Calculated properties

With r2SCAN meta-GGA, we obtain for Ca2NbN3 (C2/c) a 4d-projected electron count per Nb site in the occupied bands of 3.0, a niobium 4d band centre (filled states only, valence band top at zero) of -3.03 eV, a 2p-projected electron count per N site in the occupied bands of 4.4 and a nitrogen 2p band centre (filled states only, valence band top at zero) of -2.02 eV.
With r2SCAN meta-GGA, we obtain for W₃MgK₄O₁₂ (P1̄) a volume per atom of 17.6 Å^3/atom. As measured, W3MgK4O12 (P-1) has a volume of 17.53 Å³/atom (293 K, diffraction).